SevenNet-l3i5 (machine-learned potential) predicts that AuGaTe2 (gold gallium telluride) (I41/amd, #141) has a relative energy vs. P4/nmm ordering of -6.232 meV/atom.
PBE0@PBE gives CdZnSe2 (cadmium zinc selenide) (P-4m2, #115) a theoretical energy band gap of 2.46 eV. In the lab, CdZnSe2 (alloy, F-43m) shows a band gap of 2.1 eV (experimental value quoted from Adachi's 2009 compilation).
B3LYP predicts that wurtzite aluminum antimonide (P63mc, #186) (+1.5% shear strain between [1-100] and [0001]) has a theoretical energy band gap of 2.21 eV. In experiments on unstrained AlSb (F-43m), the band gap is 1.65 eV (indirect).
PBEsol+D3(BJ) predicts that a sheet of Al2SeS has a CBM depth below vacuum of 4.05 eV.
AM05 predicts that hafnium silicate (P-6m2, #187) has an effective mass of electrons of 0.66 m₀.
MACE-MPA-0 (machine-learned potential) predicts that the Ru-Fe-Pd compound RuFe2Pd (P4/mmm, #123) (remark: not the ground state) has a volume of 13.7 A^3/atom.
GFN1-xTB (tight binding) gives In5PAs4 (I-4, #82) (+2% biaxial strain in the (001) plane) a lowest zone-center optical phonon frequency (negative if imaginary) of 42.14 cm⁻¹.
optB88-vdW predicts that MgHgI4 (magnesium mercury iodide) (P-4m2, #115) (+0.75% biaxial strain in the (001) plane) has a total energy per atom referenced to zero strain of 0.277 meV/atom and a direction-averaged in-plane stress σip (positive for tension) of 0.141 GPa.
GGA-PBEsol gives GaAl2P2Sb (Imm2, #44) a mh* (harmonic average over directions) of 0.233 m₀, a polycrystalline shear modulus in the Voigt-Reuss-Hill approximation of 39.50 GPa and a VRH Young's modulus of 100.3 GPa.
WC predicts that MoAl2 (I4/mmm) has an average DOS within approximately ±0.2 eV of the Fermi level of 0.919 states/eV per atom and an average electron speed at the Fermi level of 3.051 10⁵ m/s.
GGA-PBEsol predicts that BeCd2HgTe4 (Pmm2) has a volume of 30.8 A^3/atom.
GGA-PBE predicts that Li2Co3VO8 (lithium cobalt vanadium oxide) (R-3m, #166) (remark: doubtful: it includes the strain energy of another functional's geometry) has an E_f of -1.60 eV/atom.
PBE+U gives RbFeVF6 (rubidium iron vanadium fluoride) (Imma, #74) a maximum atom-resolved spin moment of 3.780 μ_B.
GGA-PBEsol gives Sn3P4 (tin phosphide) (P63/m, #176) (remark: doubtful: it includes the strain energy of another functional's geometry) an E_f of 0.28 eV/atom.
PBE+D3(BJ) predicts that the Mg-In compound MgIn3 (P4/mmm, #123) (started as Cmmm) has a volume of 24.2 A^3/atom.
GGA-PBE gives ZrMoNi11 (Imm2) an a of 4.642 Å, a unit-cell edge length b of 8.158 Å and a lattice parameter c of 8.227 Å.